We ran Boltzmann equation in r2SCAN on ferroelectric orthorhombic HfO2 (temperature: 300, grain: 1) and found that its directionally averaged lattice thermal conductivity κ_L at 300 K from the r2SCAN phonon BTE is 11.02 W m-1 K-1, its r2SCAN BTE phonon thermal conductivity κ_ph in the direction of poorest heat conduction at 300 K is 10.27 W m-1 K-1, its κ_L,max/κ_L,min at 300 K (r2SCAN, BTE) is 1.20, its mean fractional phonon linewidth at T = 300 K from r²SCAN Boltzmann transport calculations is 1.66 %, its r2SCAN BTE coherent share of κ_lat at 300 K is 3.39 % and its average lattice thermal conductivity at 300 K for a grain size of 1 nm (BTE, r2SCAN) is 1.45 W m-1 K-1. As measured, HfO2 (phase not stated) has a thermal conductivity of 1.73 W/(m K) (ceramic, density 9.0 g/cm3).
We ran Boltzmann equation in r2SCAN on tetragonal Zn2SiTe4 (space group I-42m, no. 121) and found that its directionally averaged lattice thermal conductivity κ_L at 300 K from the r2SCAN phonon BTE is 5.44 W m-1 K-1, its r2SCAN BTE phonon thermal conductivity κ_ph in the direction of poorest heat conduction at 300 K is 4.70 W m-1 K-1, its κ_L,max/κ_L,min at 300 K (r2SCAN, BTE) is 1.47, its mean fractional phonon linewidth at T = 300 K from r²SCAN Boltzmann transport calculations is 1.00 % and its r2SCAN BTE coherent share of κ_lat at 300 K is 1.00 %.
When tetragonal Sc2SiTe (space group I41/amd, no. 141) (temperature: 300) is calculated with Boltzmann equation in r2SCAN (remark: without scattering by electrons; metallic, and in good metals electrons carry most of the heat; the lattice part leaves out scattering by electrons, so may be too high), the directionally averaged lattice thermal conductivity κ_L at 300 K from the r2SCAN phonon BTE is 10.69 W m-1 K-1, the r2SCAN BTE phonon thermal conductivity κ_ph in the direction of poorest heat conduction at 300 K is 7.28 W m-1 K-1 and the κ_L,max/κ_L,min at 300 K (r2SCAN, BTE) is 1.70.
We ran Boltzmann equation in r2SCAN on tetragonal Mg4CdTe5 (space group I-4, no. 82) (temperature: 300) and found that its directionally averaged lattice thermal conductivity κ_L at 300 K from the r2SCAN phonon BTE is 6.48 W m-1 K-1, its lattice thermal conductivity along the least conductive direction at 300 K (r2SCAN) is 6.19 W m-1 K-1, its ratio of the largest to the smallest principal lattice thermal conductivity at 300 K calculated with r2SCAN is 1.07, its mean relative phonon linewidth at 300 K (r2SCAN) is 1.0 % and its r2SCAN BTE coherent share of κ_lat at 300 K is 1.09 %.
When orthorhombic CdInSbTe (space group Pmn21, no. 31) (temperature: 300) is calculated with Boltzmann equation in r2SCAN+rVV10, the directionally averaged lattice thermal conductivity κ_L at 300 K from the r2SCAN phonon BTE is 4.64 W m-1 K-1, the r2SCAN BTE phonon thermal conductivity κ_ph in the direction of poorest heat conduction at 300 K is 4.11 W m-1 K-1, the κ_L,max/κ_L,min at 300 K (r2SCAN, BTE) is 1.24, the mean fractional phonon linewidth at T = 300 K from r²SCAN Boltzmann transport calculations is 2.05 % and the r2SCAN BTE coherent share of κ_lat at 300 K is 1.69 %.
We ran Boltzmann equation in r2SCAN+rVV10 on monoclinic Zn3Al2Te6 (space group C2, no. 5) (temperature: 300) and found that its directionally averaged lattice thermal conductivity κ_L at 300 K from the r2SCAN phonon BTE is 5.97 W m-1 K-1, its r2SCAN BTE phonon thermal conductivity κ_ph in the direction of poorest heat conduction at 300 K is 5.18 W m-1 K-1, its κ_L,max/κ_L,min at 300 K (r2SCAN, BTE) is 1.25, its mean fractional phonon linewidth at T = 300 K from r²SCAN Boltzmann transport calculations is 0.90 % and its r2SCAN BTE coherent share of κ_lat at 300 K is 1.09 %.
When tetragonal Cu2ZnGeTe4 (space group I-42m, no. 121) (temperature: 300) is calculated with Boltzmann equation in r2SCAN (remark: without scattering by electrons), the directionally averaged lattice thermal conductivity κ_L at 300 K from the r2SCAN phonon BTE is 10.21 W m-1 K-1, the lattice thermal conductivity along the least conductive direction at 300 K (r2SCAN) is 9.15 W m-1 K-1 and the κ_L,max/κ_L,min at 300 K (r2SCAN, BTE) is 1.17. In experiments on it, the thermal conductivity is 3.8 W/(m K) (295 K, less the electrons' part, room-temperature lattice conductivity).
We ran Boltzmann equation in r2SCAN on AgAlTe2 (space group I-42d) (temperature: 300) and found that its directionally averaged lattice thermal conductivity κ_L at 300 K from the r2SCAN phonon BTE is 1.64 W m-1 K-1, its r2SCAN BTE phonon thermal conductivity κ_ph in the direction of poorest heat conduction at 300 K is 1.59 W m-1 K-1, its κ_L,max/κ_L,min at 300 K (r2SCAN, BTE) is 1.04, its mean fractional phonon linewidth at T = 300 K from r²SCAN Boltzmann transport calculations is 2.55 % and its r2SCAN BTE coherent share of κ_lat at 300 K is 4.90 %.